compound	space group	theory	remark	result	experimental value
RbNiBiF6	P3	PBEsol0	-	volume 17.4 Å³/atom	-
Au2Cu	P4/nmm	DFT-r2SCAN	without LO-TO splitting	highest-frequency Γ mode without LO–TO splitting 210 cm-1	-
ordered Si0.5Ge0.5	Amm2	DFT-PBEsol	-	crystallographic density D_x 3.926 g cm⁻³; average nearest-neighbor distance 2.390 Å; unit-cell parameter a 3.922 Å; lattice parameter b 7.840 Å; c 11.08 Å; mean bond length between the Ge site and its 4 nearest neighbours 2.413 Å	-
Zr2Ga	I4/mcm	DFT-HSE06	-	volume 20.3 Å³/atom	volume 20.39 Å³/atom (diffraction)